{"formula": "HgGeBi2", "sg": "I-42d", "xc": "PBEsol", "average volume per atom [A^3/atom]": 34.5}
{"formula": "PbPdY2", "sg": "#11", "xc": "PBEsol", "average volume per atom [A^3/atom]": 24.9}
{"formula": "CuCeSi", "sg": "#194", "xc": "MACE-MPA-0 (machine-learned potential)", "average volume per atom [A^3/atom]": 19.9, "observed": "volume = 20.44 Å³/atom (diffraction)"}
{"formula": "BiLiSrTe3", "sg": "#11", "xc": "PET-OMAD-S (machine-learned potential)", "average volume per atom [A^3/atom]": 31.9}
{"formula": "NiCuCo2Mo4", "sg": "#25", "case": "superlattice with 1/1 periodicity", "xc": "r2SCAN", "average volume per atom [A^3/atom]": 12.9}
{"formula": "ScSe", "sg": "P63/mmc", "xc": "r2SCAN", "average volume per atom [A^3/atom]": 20.5, "observed": "ScSe (Fm-3m): volume = 20.09 Å³/atom (diffraction)"}
{"formula": "Ni2Co2Fe", "sg": "#83", "case": "superlattice with 1/1 periodicity", "xc": "MACE-MPA-0 (machine-learned potential)", "average volume per atom [A^3/atom]": 11.2}
{"formula": "PNBrCl", "sg": "#8", "case": "superlattice with 1/1 periodicity", "xc": "PET-MAD-S 1.6+D3(BJ) (machine-learned potential)", "average volume per atom [A^3/atom]": 24.9}
{"formula": "AgPd2La2", "sg": "#65", "xc": "PBEsol", "average volume per atom [A^3/atom]": 23.5}
{"formula": "RuCo3NbTa", "sg": "#10", "case": "superlattice with 1/1 periodicity", "xc": "PBEsol", "average volume per atom [A^3/atom]": 12.9}
{"formula": "Ag4InGa", "sg": "C2/m", "case": "2 + 2 superlattice", "xc": "PBEsol", "average volume per atom [A^3/atom]": 17.4}
{"formula": "Ta2MoFe", "sg": "P4/mmm", "xc": "PBEsol", "average volume per atom [A^3/atom]": 15.1}
{"formula": "PbSnO2", "sg": "#25", "case": "superlattice with 3/3 periodicity", "xc": "r²SCAN+D3(BJ)", "average volume per atom [A^3/atom]": 18.7}
{"formula": "BaPt2CuAgAu", "sg": "Pma2", "case": "2 + 2 superlattice", "xc": "r2SCAN", "average volume per atom [A^3/atom]": 20.0}
{"formula": "ordered Sr0.5Ca0.5IrO3", "sg": "#12", "case": "superlattice with 2/2 periodicity", "xc": "HSE06", "average volume per atom [A^3/atom]": 11.7}
{"formula": "CaTlSeBr", "sg": "R3m", "xc": "rev-vdW-DF2", "average volume per atom [A^3/atom]": 31.2}
{"formula": "ordered ZnSe0.5S0.5", "sg": "#115", "case": "superlattice with 4/4 periodicity", "xc": "r²SCAN+D3(BJ)", "average volume per atom [A^3/atom]": 20.8}
{"formula": "ordered Co2Zr0.5Ti0.5Si2", "sg": "#123", "case": "superlattice with 1/1 periodicity", "xc": "PET-OMat-S (machine-learned potential)", "average volume per atom [A^3/atom]": 13.2}
{"formula": "BaAg2", "sg": "P6/mmm", "xc": "PBEsol+D3(BJ)", "average volume per atom [A^3/atom]": 26.5, "observed": "BaAg2 (Imma): volume = 28.16 Å³/atom (diffraction)"}
{"formula": "AlY3C", "sg": "Pm-3m", "xc": "PBEsol", "average volume per atom [A^3/atom]": 22.6}
{"formula": "Sc3B", "sg": "#166", "xc": "PBEsol", "average volume per atom [A^3/atom]": 19.7}
{"formula": "ordered SrYAgSe0.5S0.5Te2", "sg": "#38", "xc": "r2SCAN", "average volume per atom [A^3/atom]": 28.6}
{"formula": "CrW4", "sg": "#166", "xc": "MACE-MPA-0 (machine-learned potential)", "average volume per atom [A^3/atom]": 15.3}
{"formula": "HfGe2", "sg": "Cmcm", "xc": "r2SCAN", "average volume per atom [A^3/atom]": 17.7, "observed": "volume = 18.03 Å³/atom (diffraction)"}